DFT results

skutterudite iridium triantimonide (uniaxially strained by -2.4% along [111]) was studied in r²SCAN, where its computed band gap equals 0.35 eV. Within GGA-PBEsol, monoclinic CdMnSe$_2$ [#8] is found to have a computed band gap of 0.96 eV. Within PBE0, cubic aluminum trifluoride is found to have a computed band gap of 10.78 eV. In the lab, AlF3 (R-3c) shows a band gap of 11.0 eV (approximate value). Within B3LYP, Al4S3Se3 [P2/m] is found to have a computed band gap of 1.74 eV. Within r2SCAN+rVV10, hexagonal ordered TiRuAs$_{0.5}$P$_{0.5}$ [#174] is found to have a computed band gap of 0.00 eV. Within PBE0, trigonal Sc$_3$Ga$_5$BAl$_3$N$_{12}$ [#157] is found to have a computed band gap of 4.24 eV. monoclinic Pb$_4$Sn$_3$Te$_7$ [#12] (uniaxially strained by +1% along [100]) was studied in HSE06@PBE, where its computed band gap equals 0.65 eV. Within GGA-PBEsol, trigonal Al$_2$NAs [#156] is found to have a computed band gap of 0.00 eV. Within PBE+D3(BJ), W3MoSe6Te2 [P3m1] (+1.5% biaxial strain in the (0001) plane) is found to have a computed band gap of 0.58 eV. Within PBEsol0, orthorhombic ordered CsPbCl$_{1.5}$I$_{0.5}$Br [#25] (+1% biaxial strain parallel to (001)) is found to have a computed band gap of 2.95 eV. Within GLLB-SC, wurtzite GaN [P63mc] (at 7.5 GPa) is found to have a computed band gap of 3.28 eV. In experiments on GaN (hexagonal, P63mc) at ambient pressure, the band gap is 3.4 eV. half-Heusler HfPtGe [F-43m] was studied in LDA, where its computed band gap equals 1.20 eV. rhombohedral ordered Cd$_{0.5}$Hg$_{0.5}$Se [#160] was studied in r²SCAN (remark: doubtful: so small a gap may close between the k-points), where its computed band gap equals 0.03 eV. Within HSE03, monoclinic ordered Hg$_{0.75}$Zn$_{0.25}$S$_{0.5}$Se$_{0.5}$ [#8] (constrained to the Cd$_3$ZnS$_2$Se$_2$ lattice) is found to have a computed band gap of 0.48 eV. Within GW (G₀W₀@PBE), WS2 [P63/mmc] (-2.4% biaxial strain in the (0001) plane) is found to have a computed band gap of 1.42 eV. Experiment gives unstrained WS2 (P63/mmc) a band gap of 1.35 eV (indirect, bulk). trigonal ordered Cs$_{0.5}$Li$_{1.5}$O [#164] was studied in HSE06, where its computed band gap equals 3.31 eV. Within HSE06@PBE, MgZn2O3 [Imm2] (+2.4% uniaxial strain along [001], other dimensions held) is found to have a computed band gap of 3.16 eV. When MgZn2O3 (alloy, P63mc) is measured, the band gap is 3.99 eV (film, optical transmission). Within HSEsol, tetragonal ScGaP$_2$O$_8$ [#81] ((001) in-plane biaxial strain of +2%, no out-of-plane cell relaxation) is found to have a computed band gap of 6.74 eV. Within mBJ, tetragonal SrPbHf$_2$O$_6$ [#123] is found to have a computed band gap of 4.29 eV. monoclinic BiAs$_3$SeTe$_5$ [#8] was studied in LDA, where its computed band gap equals 0.00 eV. Within GGA-PBEsol, rhombohedral Fe$_4$N (tetrairon nitride) [#166] is found to have a computed band gap of 0.00 eV. ferroelectric orthorhombic zirconium oxide (at a pressure of 8 GPa) was studied in GGA-PBE, where its computed band gap equals 3.92 eV. In experiments on ZrO2 (phase not stated) at ambient pressure, the band gap is 5.6 eV (nominal reported gap). Within GW (G₀W₀@PBE), hexagonal InGaO$_3$ [#194] is found to have a computed band gap of 2.92 eV. In experiments on InGaO3 (β-Ga2O3 type, C2/m), the band gap is 3.3 eV (approximate). Within r2SCANh, cubic TlNaTiF$_6$ [#216] (constrained to the KNaTiF$_6$ lattice) is found to have a computed band gap of 4.63 eV.